First-principles data

Compound  Space group  System  Functional  Remark  Result  experiment
ordered PbS₀.₄Se₀.₄Te₀.₂  R3m  +2% [0001] uniaxial strain  PBEsol  -  volume 28 A^3/atom  -
ordered PbZnS₁.₅Te₀.₅  P3m1  -  PBEsol  without LO-TO splitting  highest Γ-point phonon frequency 299 1/cm  -
LiSTl  P3m1  +1.12% shear, axes [0001] and [11̄00]  HSE06  -  computed minimum direct band gap 2.597 eV  -
Pd₃Pt₆ScY₂  C2/m  +1.5% biaxial (010) strain at constant perpendicular cell length  PET-MAD-S 1.6 (machine-learned potential)  -  energy relative to the unstrained structure 7.615 meV atom⁻¹; mean biaxial stress (tension positive) 4.690 GPa  -
Al₅Nb  Amm2  -  SOGGA11  -  computed band gap 0.0 eV  -
Ti2CuAl3  R-3m  +0.75% biaxial strain in the (11-20) plane  EAM (force field)  doubtful: it relaxed to a cell whose proportions differ from the given one's by over 8%  lowest q = 0 optical phonon frequency ν_opt (minus sign if imaginary) -49.50 1/cm  -
Ge3Pb2C3  Fmm2  -  PBEsol  without LO-TO splitting  highest Γ-point phonon frequency 615 1/cm  -
LaCuZnGa2  I-4m2  -  PBEsol  -  volume 18 A^3/atom  -
AlY₂  I4/mcm  -  PBEsol  -  product of resistivity and electron mean free path along the c direction 12.62 10⁻¹⁶ Ω m²  -
CaNiOS  Cmc2₁  -  r²SCAN+rVV10  -  volume 15 A^3/atom  -
Sc2AsN  P4/mmm  -  PET-OMat-S (machine-learned potential)  -  formation energy per atom -1.1 eV/atom  -
HgHBr  P1  on the lattice of HgHI  HSE06+D3(BJ)  -  computed band gap 2.5 eV  -
AlB₂N₃  I4̄m2  +2.25% biaxial (110) strain at constant perpendicular cell length  PBEsol+D3(BJ)  -  energy relative to the unstrained structure 16.04 meV atom⁻¹; mean biaxial stress (tension positive) 15.11 GPa  -
Mg6GeO8  Fm-3m  -  PBEsol  -  bulk elastic modulus 142 GPa  -
antifluorite Li₂O  -  uniaxial ε_[110] = +2.4%, ε_⊥ = 0  r2SCAN  -  energy relative to the unstrained structure 1.569 meV atom⁻¹; applied uniaxial stress (σ > 0 for tension) 4.253 GPa  -
NiSn  P6₃/mmc  -1.5% [0001] uniaxial strain  WC  -  DOS near E_F (about ±0.2 eV) 0.503 states/eV per atom; average band velocity magnitude at E_F 7.251 10⁵ m/s  -
In6P3SbAs2  Cm  -  r2SCAN  -  mean distance between the indium site and the 4 closest atoms 2.635 angstrom  -
ordered Bi₂PSe₁.₅S₀.₅  Cm  -  PET-OMAD-S (machine-learned potential)  -  Debye temperature (elastic) 179.4 K  -
ordered AuCd₀.₅Zn₀.₅  P4/mmm  -  MACE-MPA-0 (machine-learned potential)  -  lowest q = 0 optical phonon frequency ν_opt (minus sign if imaginary) 51.64 1/cm  -
InSiTe₃  C2/m  -  DSH  -  computed band gap 1.3 eV  -
ordered Cd₀.₄Zn₀.₆S₀.₈Se₀.₂  I4̄m2  -  PBEsol  doubtful  static dielectric constant 10  -
Au₄H₄S₃Se  Cm  -  r²SCAN+D3(BJ)  -  lowest q = 0 optical phonon frequency ν_opt (minus sign if imaginary) 35.56 1/cm  -
Cu₂Se  Pn3̄m  -  PET-MAD-S 1.6 (machine-learned potential)  -  volume 23 A^3/atom  Cu2Se (F-43m): volume = 16.60 Å³/atom (diffraction)
C₆NbRuW₄  P6̄m2  -  rMS-RPBEl  doubtful: it includes the strain energy of another functional's geometry  formation energy per atom 0.0 eV/atom  -